DFT results

SCAN+rVV10 run on hexagonal MgFe₂ in #194, neutral vacancy on the Fe sublattice (VFe) (site 2 of 2), 36 atoms per supercell finished: DOS near EF (about ±0.4 eV) = 0.785 states/eV per atom, spin polarization near the Fermi level = -52.23 %, net magnetic moment of the simulation cell (spin only) = 58.79 μB, maximum local spin moment = 2.825 μB
DD-PBE0 run on CaIrO3-type MgGeO₃, Zn atom occupying a Mg lattice site (ZnMg), 1 of 6 replaced finished: calculated largest spacing between adjacent energy levels near the Fermi level = 5.572 eV, calculated highest occupied to lowest unoccupied eigenvalue gap = 5.572 eV; vs experiment: undoped MgGeO3 (Pbca): optical gap 5.68 eV (polycrystal, 295 K, diffuse reflectance)